Computed values

TaNb3As2P2 [Cm], -1.2% isotropic strain within the (001) plane by HSE06 → calculated band gap 0.0 eV
Ca2ZnO2ClBr [I4mm], lattice parameters set to Sr2ZnO2ClBr values by PBEsol → static dielectric constant 26
Ag2PAsO6 [P-1] by HSE06 → calculated band gap 2.5 eV
Re2SSe3 [P-3m1] by rVV10 → density of states within about 0.4 eV of the Fermi level 0.698 states/eV per atom, shear modulus (Hill average) 21.84 GPa, Young's modulus (Hill average) 56.93 GPa, elastic constant C11 141.8 GPa, elastic constant C12 3.82 GPa, elastic constant C13 31.79 GPa
MgLu2SiO6 [R-3] by MACE-MPA-0 (machine-learned potential) → volume 10 Å³ per atom
BaSrCuO2Se [I4/mmm], +0.5% isotropic strain within the (001) plane by PBEsol → lowest optical phonon at the zone centre (negative if imaginary) 84.14 cm⁻¹
CGeSi6 [R3m] by LAK → calculated band gap 0.0 eV
TiIn [P4/mmm] by LDA → lowest optical phonon at the zone centre (negative if imaginary) 178.5 cm⁻¹
m-hafnium oxide, -1.2% axial strain in the [100] direction by r2SCAN → lowest optical phonon at the zone centre (negative if imaginary) 123.7 cm⁻¹, mean lattice thermal conductivity at 300 K 13.23 W/(m K), mean lattice thermal conductivity at 300 K with a single isotope of each element 13.29 W/(m K) [experimental value: unstrained HfO2 (monoclinic, P21/c): thermal conductivity 1.67 W/(m K) (311 K)]
Pb4ZnS3Se2 [I4mm] by LDA → volume 24 Å³ per atom
Cu2FeCl4 [I-42m] by BEEF-vdW → formation energy -0.7 eV per atom
GaSiO3 [P-31m] by MS-PBEl → volume 12 Å³ per atom
magnesium tetraphosphide [P2_1/c], 5 GPa by HSE06 → calculated band gap 1.0 eV
CuGaGe [F-43m] by r2SCAN → density 6.996 g/cm³, mean distance to the nearest neighbour 2.513 Å, lattice constant a 5.804 Å, mean distance from the Cu site to its 8 nearest neighbours 2.513 Å
Ga5PAsSb3 [R3m], -1.6% isotropic strain within the (10-10) plane by r²SCAN0+SOC → calculated smallest direct gap 0.706 eV, energy relative to the unstrained cell 6.335 meV/atom, mean in-plane stress, positive in tension -2.525 GPa
CdI2-type titanium ditelluride, +0.5% axial strain in the [1-100] direction by HSE06+D3(BJ) → volume 25 Å³ per atom [experimental value: unstrained TiTe2 (P-3m1): volume 26.76 Å³/atom (diffraction)]